Simulation summary

DFT (LDA) run on cubic Cr4PtGaS8 (#216) finished: magnetic moment per atom = 0.78 Bohr magnetons per atom
DFT-PBEsol run on hexagonal YNi3Cu2 (#191), biaxially strained by +0.75% in the (0001) plane finished: minimum optical phonon frequency ω_min at the Γ point (imaginary modes negative) = 64.50 cm^-1
rSCAN run on Ba2AlNbO6 (Fm-3m) (remark: doubtful) finished: hole effective mass (harmonic mean over directions) = 1.216 m0
DFT-r2SCAN run on hexagonal Mn3Ge, uniaxial strain ∥ [0001]: -1.5% finished: average volume per atom = 14.0 Å³ per atom
SevenNet-0 (machine-learned potential) run on rhombohedral TiCrC2 (#160) finished: average volume per atom = 9.3 Å³ per atom
PET-OMat-S (machine-learned potential) run on rhombohedral HgGa2Se2 (#166) (remark: doubtful: it relaxed to a cell whose proportions differ from the given one's by over 8%) finished: polycrystalline shear modulus in the Voigt-Reuss-Hill approximation = 6.52 GPa, VRH Young's modulus = 16.24 GPa, ν_VRH = 0.245
evGW0@r2SCAN run on monoclinic BaGe2Br6 (#12) finished: calculated direct band gap = 4.105 eV
AM05 run on tetragonal CaIrCoSi2 (#119) finished: D(E) averaged from about 0.2 eV below to about 0.2 eV above EF = 0.345 states/eV per atom
DFT-r2SCAN run on cubic ZrTaTi2 (#225) finished: D(E) averaged from about 0.2 eV below to about 0.2 eV above EF = 1.992 states/eV per atom, mean magnitude of the group velocity on the Fermi surface = 2.868 10⁵ m/s, polarization-averaged intraband plasma energy = 5.998 eV, ρ0λ averaged over transport directions = 5.293 10⁻¹⁶ Ω m²
DFT-r2SCAN run on rhombohedral Sc3Se2SF3 (#155) finished: minimum optical phonon frequency ω_min at the Γ point (imaginary modes negative) = 65.38 cm^-1, average high-frequency dielectric constant = 7.929, polarization-averaged long-wavelength refractive index = 2.816
DFT-HSE06 run on tetragonal La3Ag (#123), at the lattice parameters of La3Cu finished: calculated VBM–CBM gap = 0.00 eV
vdW-DF run on orthorhombic HfW2NbSi4 (#25) finished: D(E) averaged from about 0.2 eV below to about 0.2 eV above EF = 0.534 states/eV per atom
PBEsol+DMFT run on hexagonal MgCo5 (#189) finished: largest long-lived d-shell local moment in the paramagnetic state = 0.725 μB, instantaneous d-shell moment (maximum over sites) = 1.569 μB, effective mass enhancement = 2.275
DFT-HSE06 run on MgY3S (Pm-3m) finished: average volume per atom = 28.5 Å³ per atom
optB88-vdW run on cubic Zr3SnH (#221), at the lattice parameters of Ti3SnH finished: D(E) averaged from about 0.2 eV below to about 0.2 eV above EF = 0.957 states/eV per atom
DFT-PBEsol run on MoSi2-type Zr2Pd finished: average volume per atom = 19.4 Å³ per atom [experimental value: volume = 19.87 Å³/atom (diffraction)]
DFT-HSE06 run on monoclinic Li2Mg2TlGaO6 (#5), biaxially strained by -0.75% in the (001) plane finished: calculated VBM–CBM gap = 3.19 eV
DFT (LDA) run on hexagonal ordered Cs2NaP0.5As0.5 (#187) finished: average volume per atom = 35.3 Å³ per atom
DFT-r2SCAN run on rhombohedral CdAl4As4Se (#160) finished: hole effective mass (harmonic mean over directions) = 0.305 m0
DFT-PBEsol run on cubic MgHf3C (#221) finished: bulk modulus K = 139 GPa
DFT-PBEsol run on orthorhombic Al3GaN2AsSb (#25) finished: formation energy from the elements = -0.43 eV per atom
DFT-r2SCAN run on trigonal ordered PbGe0.5Sn0.5 (#156) finished: lattice constant a = 4.614 Å, c-axis lattice parameter = 15.29 Å, volumetric mass density = 7.136 g/cm³, average nearest-neighbour interatomic distance = 2.790 Å, shortest Sn nearest-neighbour distance = 2.808 Å, longest Sn bond length in the first coordination shell = 2.888 Å
BLYP run on rhombohedral Ca2MgSi3 (#166) finished: average volume per atom = 21.3 Å³ per atom
PET-OMAD-S (machine-learned potential) run on Te (P3121) finished: polycrystalline shear modulus in the Voigt-Reuss-Hill approximation = 26.37 GPa, VRH Young's modulus = 62.59 GPa, elastic constant C11 = 50.36 GPa, elastic constant C12 = 11.01 GPa, elastic constant C13 = 28.44 GPa, elastic constant C33 = 87.63 GPa [experimental value: shear modulus = 16 GPa (trigonal), Young's modulus = 42 GPa (hexagonal), C11 = 32.57 GPa (single crystal), C12 = 9 GPa (single crystal, 293 K, ultrasonic), C13 = 25 GPa (trigonal, adiabatic), C33 = 72.2 GPa (trigonal, single crystal)]